First-principles data

At the HSE level, the neutral Pt vacancy in BaPtIn5 [P4/mmm, no. 123] (calculated in a cell of 28 atoms) shows a DOS near E_F (about ±0.4 eV) of 0.349 states/eV per atom.
At the HISS level, Ag2HgSiSeTe3 [Cm, no. 8] shows a computed smallest valence-to-conduction band gap at the same k-point of 1.154 eV and a hole conductivity effective mass (directional harmonic mean) of 0.247 mₑ.
At the r2SCAN+D3(BJ) level, Sb incorporated on the Mg sublattice in MgZn5SeTe5 [P3m1, no. 156] (1 out of 4) shows a net spin magnetic moment per cell of 1 Bohr magnetons and a maximum local spin moment of 0.391 Bohr magnetons.
According to HISS, the (11-20) face of LaCoPoO6 [P312, no. 149] (film 10.4 angstroms in thickness) has a magnetic moment of 0.11 μB per atom.
According to GGA-PBEsol, B19 TiAu martensite has a DOS near E_F (about ±0.2 eV) of 0.970 states/eV per atom, a mean Fermi velocity ⟨v_F⟩ of 3.201 10⁵ m/s, a spin polarization around the Fermi energy of 8.37 % and a maximum local spin moment of 0.431 Bohr magnetons. Measurements on TiAu (Pmma) find an ordered moment of 0.15 μB (orthorhombic Pmma, for Ti, neutron diffraction).
At the HSE level, the (100) face of Ti5WZn2 [I4/mmm, no. 139] (film 4.5 angstroms in thickness) (remark: doubtful: it includes the strain energy of another functional's geometry) shows a γ_surf of 2.12 J/m2.
According to GGA-PBEsol, the (110) face of Be2SeTe [I-42d, no. 122] (film 11.4 angstroms in thickness) has an electron affinity (EA) of 3.74 eV.
According to MACE-MPA-0 (machine-learned potential), a neutral Fe antisite on the Ni site in FePtNi2 [P4/mmm, no. 123] (32-atom supercell, referenced to the pure elements) has a defect formation energy of 0.11 eV.
According to r²SCAN, MgRu2Al3 [P4/mmm, no. 123] has a cell length a of 3.072 Å and a length of lattice vector c of 9.362 Å.
According to PET-MAD-S 1.6 (machine-learned potential), Sr2Zn2HgAl [P-6m2] has a compression modulus of 35 GPa.
At the GGA-PBEsol level, RbAg3Se2 [P-3m1, no. 164] shows an electron effective mass of 0.34 mₑ.
At the HSE level, As incorporated on the Se sublattice in Cs2Li2ZrSe4 [C222, no. 21] (1 out of 16) shows a ΔE_sub of 2.65 eV.